Simulation summary

Within PBEsol, PtCoO2 delafossite is found to have a cell volume per atom of 10.1 Å³ per atom. trigonal Fe5Pd (space group P-3m1, #164) was studied in r²SCAN (remark: not the ground state; doubtful: it includes the strain energy of another functional's geometry), where its formation energy from the elements equals 0.15 eV atom⁻¹. rhombohedral LaRh3 (space group R-3m, #166) (pressure: 3 GPa) was studied in PBE, where its density of states within about 0.4 eV of the Fermi energy equals 0.917 states/eV per atom. Within PET-MAD-S 1.6 (machine-learned potential), SrAg2Si2 (space group I4/mmm) (+3% biaxial strain in the (001) plane) is found to have a cell volume per atom of 20.9 Å³ per atom. Experimentally, unstrained SrAg2Si2 (I4/mmm) has a volume of 20.11 Å³/atom (diffraction). Within PBE, monoclinic PdNiSi2 (space group P21/m, #11) (+4.5% (001) biaxial strain) is found to have a largest Pd–ligand distance in the first coordination shell of 2.934 Å and an ε⊥ (normal to the (001) plane) of -4.983 %. Within PBE, MnP-type nickel monosilicide (+0.8% (001) biaxial strain) is found to have a cell volume per atom of 12.3 Å³ per atom. As measured, unstrained NiSi (Pnma) has a volume of 12.15 Å³/atom (diffraction). AuAgZn2 (space group Fm-3m) (on the lattice of AuCuZn2) was studied in PBE, where its density of states within about 0.2 eV of the Fermi energy equals 0.228 states/eV per atom and its Fermi velocity averaged over the Fermi surface equals 14.54 10⁵ m/s. hexagonal TiReS4 (space group P-6m2, #187) (pressure: 2 GPa) was studied in rev-vdW-DF2, where its cell parameter a equals 3.254 Å, its lattice constant c equals 11.47 Å, its mass density equals 5.719 g cm⁻³ and its average distance from each atom to its closest neighbor equals 2.406 Å.